DFT results

Ba3Al3SiGe2 in R32, As substituting for Si, 1 in 4; GGA-PBE; average DOS within approximately ±0.4 eV of the Fermi level: 0.523 states/eV per atom
TiMo2 in Fmmm; DFT-LDA; average DOS within approximately ±0.2 eV of the Fermi level: 1.033 states/eV per atom; avg. Fermi velocity vF: 4.719 10⁵ m/s
CoCu2 intermetallic in I4/mmm, (100) facet, 3.7 Å slab; GGA-PBEsol; average DOS within approximately ±0.2 eV of the Fermi level: 0.653 states/eV per atom; spin polarization ratio near the Fermi energy: -49.00 %; largest atomic spin magnetic moment: 1.822 Bohr magnetons
β-manganese pyrovanadate(010) surface in C2/m, 12.8 Å slab; r2SCAN meta-GGA; electron affinity (EA): 4.54 eV; vs experiment: Mn2V2O7 (phase not stated): electron affinity = 3.9 eV (intrinsically n-doped film, UPS and optical gap)
monoclinic indium monoselenide; SevenNet-0+D3(BJ) (machine-learned potential); atomic volume: 25.5 A^3/atom
cubic BaF2 in Fm-3m, neutral F vacancy, 24-atom cell; GGA-PBE; largest atomic spin magnetic moment: 0.028 Bohr magnetons
wurtzite CdSe in P63mc, (10-10) surface, 11.4 Å film; WC (remark: doubtful: it includes the strain energy of another functional's geometry); specific surface energy: 0.29 J m-2
ordered ZrNCl0.75Br0.25, neutral Br-on-Cl antisite (site 2 of 2) in a sheet, 36-atom supercell, referenced to the pure elements; GGA-PBEsol; E_form: 0.37 eV
chalcopyrite zinc tin arsenide(110) surface, 6.2 Å slab; HSE06 hybrid DFT; computed band gap: 0.47 eV; vs experiment: bulk ZnSnAs2 (I-42d): band gap = 0.7 eV (polycrystal, thermal gap from Arrhenius slope of high-temperature conductivity)
vanadium molybdenum cobalt silicide VMoCo2Si2 in Pmn2_1, (100) facet, 7.1 Å slab; GGA-PBEsol; work function Φ: 4.76 eV
palladium platinum mercury telluride Pd3PtHg2Te6 in C2/m; PET-OMat-S (machine-learned potential); enthalpy of formation: -0.35 eV atom⁻¹
ordered GaSb0.75As0.25 in P-43m; GGA-PBEsol; K0: 55 GPa
Co3Ag intermetallic in Pmmn, (100) facet, 6.2 Å slab; GGA-PBEsol; average DOS within approximately ±0.2 eV of the Fermi level: 0.987 states/eV per atom; spin polarization ratio near the Fermi energy: -70.97 %; largest atomic spin magnetic moment: 1.852 Bohr magnetons
GeBiSbTe4 in R3m; rSCAN; computed band gap: 0.44 eV; vs experiment: GeBiSbTe4 (trigonal, R-3m): band gap = 0.2 eV
zircon-type scandium arsenate(110) surface, 7.2 Å slab; DFT-LDA; ionization potential: 7.95 eV
Rb6IBr5 in C2/m; PET-MAD-S 1.6 (machine-learned potential); atomic volume: 36.9 A^3/atom
tantalum niobium vanadium oxide Ta2NbVO10 in Pm; PET-MAD-S 1.6 (machine-learned potential); atomic volume: 17.3 A^3/atom
CsRbSnBr2Cl4 in I-4m2; GGA-PBE; theoretical density: 3.404 g/cc; mean nearest-neighbour (NN) spacing: 2.809 angstrom; lattice parameter a: 7.654 angstrom; unit-cell edge length c: 10.64 angstrom; average Br nearest-neighbor distance: 2.633 angstrom; average Cl nearest-neighbor distance: 2.482 angstrom
vanadium nickel silicide VNiSi in F-43m; GGA-PBE (remark: doubtful: it includes the strain energy of another functional's geometry); enthalpy of formation: -0.31 eV atom⁻¹
cubic cadmium telluride, Mg incorporated on the Cd sublattice, substituted fraction x = 1/16; HSE06@PBE; computed maximum bandgap in the neighbourhood of the Fermi energy: 1.442 eV; computed HOMO-LUMO energy gap ΔEHL: 1.442 eV; vs experiment: undoped CdTe (sphalerite, F-43m): band gap = 1.5 eV (at Γ)
chromium sulfide bromide (CrSBr), ultrathin sheet; r2SCAN meta-GGA; electron affinity (EA): 5.58 eV
3C-silicon carbide(110) surface, 6.2 Å slab, dangling bonds saturated with H; RPBE; ionization potential: 5.02 eV
SnGe2O6 in C2/c; revTPSS; enthalpy of formation: -1.63 eV atom⁻¹
PbSnSSe in P3m1, Cl incorporated on the Se sublattice, substituted fraction x = 1/9; DFT-LDA (remark: doubtful); average DOS within approximately ±0.4 eV of the Fermi level: 0.135 states/eV per atom
CdI2-type magnesium chloride, ultrathin sheet, layer count 3; rVV10; ionization potential: 8.14 eV
sodium iridium oxide Na4IrO4 in I4/m; GGA-PBEsol; enthalpy of formation: -1.23 eV atom⁻¹
titanium palladium germanide TiPdGe in P-62m, (10-10) facet, 13.2 Å slab; GGA-PBEsol; specific surface energy: 1.83 J m-2
Au2SO4 in Fddd, sheet, 4 layers; r2SCAN+D3(BJ); electron affinity (EA): 4.29 eV
BaIn4 in I4/mmm, (100) surface, 7.4 Å film; r2SCAN meta-GGA (remark: doubtful: it includes the strain energy of another functional's geometry); specific surface energy: 0.56 J m-2
RbO3Br(11-20) surface in R3m, 12.3 Å slab; r2SCAN meta-GGA; ionization potential: 6.87 eV
In4AsSb3 in R3m; GGA-PBE (remark: doubtful); average DOS within approximately ±0.4 eV of the Fermi level: 0.069 states/eV per atom
vanadium tantalum niobium carbide VTaNbC3 in P3m1, neutral vanadium vacancy, 24-atom supercell, referenced to the pure elements; DFT-LDA; E_form: 5.00 eV